| Crystal | Space group | Case | Method | Remark | Result | expt. |
|---|---|---|---|---|---|---|
| tetragonal Fe<sub>3</sub>GaAl<sub>2</sub> | P4/mmm | - | AM05 | doubtful: the cell isn't fully relaxed | DOS near E<sub>F</sub> (about ±0.2 eV) 1.269 states/eV per atom; spin polarization near the Fermi level -25.81 %; largest on-site spin moment 0.818 Bohr magnetons | - |
| monoclinic BiSbTe<sub>3</sub> | P2<sub>1</sub>/m | - | r2SCAN | - | lowest Γ-point phonon frequency excluding acoustic modes (imaginary reported as negative) 27.86 1/cm | - |
| Ta2WSnS8 | P3m1 | on the lattice of Ta2WSnSe8 | vdW-DF-cx | - | calculated band gap 0.00 eV | - |
| B20 NiSi | - | - | r2SCAN+SOC | - | volume 11.1 Å^3/atom | NiSi (Pnma): volume 12.10 Å³/atom (diffraction) |
| trigonal ordered In<sub>0.5</sub>Ga<sub>0.5</sub>S<sub>0.5</sub>Se<sub>0.5</sub> | P3m1 | +1.5% biaxial strain in the (0001) plane, other dimensions held | CAM-B3LYP | - | calculated band gap 3.58 eV | - |
| trigonal Na<sub>2</sub>SnF<sub>6</sub> | P-31m | - | r2SCAN | - | lowest Γ-point phonon frequency excluding acoustic modes (imaginary reported as negative) 72.67 1/cm; average ε<sub>∞</sub> 1.957; orientationally averaged refractive index in the long-wavelength limit 1.399; optical anisotropy Δn (n<sub>e</sub> − n<sub>o</sub>) 0.002 | - |
| monoclinic MoSi<sub>3</sub>C<sub>4</sub> | Cm | - | PBEsol | - | enthalpy of formation 0.14 eV atom⁻¹ | - |
| tetragonal HfMoGa | I4mm | - | PBEsol | - | enthalpy of formation -0.24 eV atom⁻¹ | - |
| tetragonal Rh<sub>2</sub>PdSb | I4/mmm | - | OFR2 | doubtful: it includes the strain energy of another functional's geometry | enthalpy of formation -0.24 eV atom⁻¹ | - |
| trigonal Zn<sub>2</sub>Cd<sub>4</sub>SeTe<sub>5</sub> | P3m1 | +1.5% biaxial strain in the (0001) plane | r2SCAN | - | volume 32.5 Å^3/atom | - |
| Ba2RuH6 | Fm-3m | - | PBEsol | without LO-TO splitting | highest phonon wavenumber at q = 0 (without LO–TO splitting) 1733 1/cm | - |
| monoclinic ordered ZnTe<sub>0.5</sub>Se<sub>0.5</sub> | Cm | +1.6% biaxial strain in the (001) plane | r2SCAN | - | E<sub>strained</sub> − E<sub>unstrained</sub> 1.450 meV per atom; average in-plane stress (tensile positive) 0.484 GPa | - |
| Ag2POF5 | Imm2 | - | evGW0@r2SCAN | - | calculated E<sub>g</sub> (direct) 5.588 eV | - |
| rhombohedral BaPd | R-3m | - | LAK | doubtful | DOS near E<sub>F</sub> (about ±0.2 eV) 0.518 states/eV per atom; average Fermi velocity 2.663 10⁵ m/s | - |
| rhombohedral Ga<sub>3</sub>B<sub>2</sub>P<sub>3</sub>Sb<sub>2</sub> | R3m | +1% biaxial strain in the (0001) plane | r2SCAN | - | volume 19.9 Å^3/atom | - |
| trigonal Sb<sub>3</sub>AlN<sub>3</sub>P | P3m1 | - | SevenNet-0 (machine-learned potential) | doubtful: it relaxed to a cell whose proportions differ from the given one's by over 8% | lowest Γ-point phonon frequency excluding acoustic modes (imaginary reported as negative) -173.0 1/cm | - |